First-principles data

* TiS (titanium monosulphide) (P-6m2): r²SCAN lattice constant a 3.266 Å, lattice constant c 3.212 Å [experiment: a = 3.287, c = 3.21 Å (powder)]